Computed values

At the MACE-MPA-0 (machine-learned potential) level, RuPt2Ni2Si4 in P3m1 shows a softest optical mode frequency at q = 0 (negative if unstable) of 26.61 1/cm.

At the vdW-DF-C09 level, InPN₂ in P3m1, #156 (at the lattice parameters of InBN₂) shows a DOS near E_F (about ±0.2 eV) of 0.430 states/eV per atom and a Fermi-surface average of v_F of 3.423 10⁵ m/s.

At the r2SCAN level, LaThW₂B₈ in Amm2, #38 (ε_biax = -0.75% in the (001) plane) shows a V/N of 11 Å³/atom.

At the PBEsol level, CoNi3Si4 in Pm (+1.5% biaxial strain in the (010) plane) shows a V/N of 12 Å³/atom.

According to PBE+D3(BJ), Li₂GeTeO₆ in R3, #146 ((0001) in-plane biaxial strain of +2%, no out-of-plane cell relaxation) has a hole eff. mass (directional harmonic avg.) of 2.334 m_0.

At the rSCAN level, full-Heusler LiIrGa₂ ((001) in-plane biaxial strain of +3%, no out-of-plane cell relaxation) shows a DOS near E_F (about ±0.2 eV) of 0.394 states/eV per atom and a Fermi-surface average of v_F of 8.163 10⁵ m/s.

According to PBE+D3(BJ), MoSSe in P6̄m2, #187 (ordered P6̄m2 structure with 5% unlike-atom pairs) has a V/N of 18 Å³/atom.

According to BLYP, SnSi₅ in Imm2, #44 has a hole eff. mass (directional harmonic avg.) of 0.165 m_0.

According to SevenNet-0 (machine-learned potential), Li₃AgO₃ in P4₂/mnm, #136 has a formation energy per atom of -1.3 eV/atom.

At the rev-vdW-DF2 level, alpha-mercury(I) molybdate (+0.8% axial strain in the [001] direction) shows a CBM effective mass of 0.56 m_0.

According to WC, Ti₄CrAlN₂ in P6̄m2, #187 ([0001] axis strained by +1%, remaining dimensions unchanged) has a magnetic moment of 0.3 μB/atom.

According to r2SCAN0, Li4PCl in R-3m (+2% biaxial strain in the (0001) plane, other dimensions held) has a computed band-gap energy of 2.4 eV.

According to PBEsol, WCrO₆ in P4/mmm, #123 has a formation energy per atom of -1.7 eV/atom.

According to PBE+D3(BJ), NbWSe3Te in P3m1 (+0.75% biaxial strain in the (0001) plane) has a V/N of 22 Å³/atom.

According to MACE-MPA-0 (machine-learned potential), TlGaSeTe in Pm, #6 has a highest zone-center phonon frequency of the computed cell of 231.9 1/cm and a total energy with respect to the Fmmm-ordered phase of 0.894 meV/atom.

According to PBE, LaFeSi in P4/nmm (+0.5% uniaxial strain along [110]) has a V/N of 20 Å³/atom.

According to PBEsol, LiNaO in P4/nmm, #129 (ε_biax = -1.6% in the (001) plane) has a strain perpendicular to the (001) plane of 1.224 %.

When unstrained GaAs (sphalerite, F-43m) is measured, the band gap is 1.42 eV (298 K). At the HSE06@PBE level, zinc-blende GaAs in F-43m (+2% biaxial strain in the (110) plane) shows a computed band-gap energy of 0.8 eV.

At the PBEsol level, Co3PdFe3 in R3 shows a magnetic moment of 1.9 μB/atom.

At the vdW-DF-cx level, Hf3TiS8 in P-4m2 shows a computed lowest direct bandgap of 0.330 eV.

According to PBE, LiGaAsCl in I2₁2₁2₁, #24 ((010) in-plane biaxial strain of +2%, no out-of-plane cell relaxation) has a softest optical mode frequency at q = 0 (negative if unstable) of 37.72 1/cm.

At the WC level, Mg₂Pt in P6₂22, #180 shows a DOS near E_F (about ±0.4 eV) of 0.336 states/eV per atom.

Measurements on unstrained GeO2 (rutile, P42/mnm) find a band gap of 4.6 eV (single crystal, spectroscopic ellipsometry). According to GW (G0W0@PBE), rutile germanium(IV) oxide (ε_biax = +2.25% in the (110) plane) has a computed band-gap energy of 2.2 eV.

At the PBEsol level, Hf₂Zr₂NbN₅ in Cm, #8 shows a V/N of 11 Å³/atom.